Ba3Sr2Sc4NbO13 (P4/mmm) by DFT-PBEsol -> volume per atom 14.3 Å³/atom
Mn7C3 (Pnma) by DFT-r2SCAN -> volume per atom 10.2 Å³/atom [observed: volume = 9.46 Å³/atom (298 K, diffraction)]
MgIn2S4 (Pnma) by DFT-r2SCAN -> volume per atom 22.3 Å³/atom [observed: MgIn2S4 (Fd-3m): volume = 21.80 Å³/atom (diffraction)]
Pr2PdHfO7 (Imma) by DFT-r2SCAN -> volume per atom 13.4 Å³/atom
Be4CdPo3Te2 (Imm2) by DFT-r2SCAN -> volume per atom 26.4 Å³/atom
YTi2O4 (Cmcm) by DFT-r2SCAN -> volume per atom 11.0 Å³/atom
La2N3 (Cmcm) by DFT-r2SCAN -> volume per atom 16.6 Å³/atom
Na15Mg4Al7Sn4O30 (C2) by DFT-r2SCAN -> volume per atom 10.4 Å³/atom